DFT results

Compound, Space group, System, Functional, Remark, Result, experimental value
PdSc2SnO6, P-6m2, -, PBEsol, -, D_calc 5.522 g/cc; mean NN distance 2.047 Å; lattice parameter a 3.527 Å; cell length c 11.47 Å; average of the 5 shortest interatomic distances from the Pd site 2.023 Å, -
BaHfSi3O9, P-6c2, (0001) in-plane biaxial strain of +1.6%, PET-MAD-S 1.6 (machine-learned potential), -, energy relative to the unstrained structure 3.747 meV per atom; mean in-plane normal stress in the tension-positive convention 2.622 GPa, -
CaMgAsI, Pmm2, (001) in-plane biaxial strain of +2%, PBEsol, -, softest optical mode frequency at q = 0 (negative if unstable) 41.20 cm^-1, -
Hf3TiC4, P4/mmm, -, r2SCAN+SOC, doubtful: it includes the strain energy of another functional's geometry, formation energy from the elements -1.07 eV atom⁻¹, -
Sn2SSe, -, isolated sheet, WC, without LO-TO splitting, highest-frequency Γ mode without LO–TO splitting 269 cm^-1, -
titanium orthosilicate, F-43m, in the GeSiO4 lattice, r2SCAN, -, electron effective mass 3.10 m0, -
Ga7AlP3As5, Pm, +2% biaxial strain in the (001) plane, PET-OMAD-S (machine-learned potential), -, atomic volume 22.4 Å3/atom, -
InGaSSe, -, isolated sheet, PBE+D3(BJ), -, softest optical mode frequency at q = 0 (negative if unstable) 48.84 cm^-1, -
CoAu2F8, P21/c, -, r2SCAN, -, highest spin magnetic moment among all atomic sites 2.770 Bohr magnetons, -
YGa3O6, R3, -, r2SCAN, -, calculated bandgap energy 3.68 eV, -
Sn4Si4C5Ge3, P3m1, (0001) in-plane biaxial strain of +2.4%, rev-vdW-DF2, -, mean density of states in a window of roughly ±0.4 eV centred on E_F 0.168 states/eV per atom; energy relative to the unstrained structure 13.04 meV per atom; mean in-plane normal stress in the tension-positive convention 4.837 GPa, -
B2 TiRu, Pm-3m, -, AM05, -, formation energy from the elements -0.73 eV atom⁻¹, formation enthalpy = -0.798 eV per atom (by calorimetry)
Pb2ZrRuO6, I4mm, -, PBE, -, mean density of states in a window of roughly ±0.2 eV centred on E_F 0.271 states/eV per atom; DOS spin polarization near E_F -94.88 %; highest spin magnetic moment among all atomic sites 1.588 Bohr magnetons, -
ScLuO3, P3m1, -, LDA, -, calculated direct band gap 3.887 eV, -
BST50, Fm-3m, -, r2SCAN, -, lattice parameter a 7.915 Å; D_calc 5.582 g/cc; mean NN distance 2.143 Å; min. O–1NN distance 1.979 Å; first-shell O bond distance (max.) 1.979 Å, -
InSbSeTe2, R3m, -, PET-OMat-S+D3(BJ) (machine-learned potential), -, VRH shear modulus G 11.80 GPa; modulus of elasticity (Hill average) 31.66 GPa; second-order elastic constant C11 65.43 GPa; second-order elastic constant C12 29.70 GPa; second-order elastic constant C13 24.08 GPa; second-order elastic constant C33 33.57 GPa, -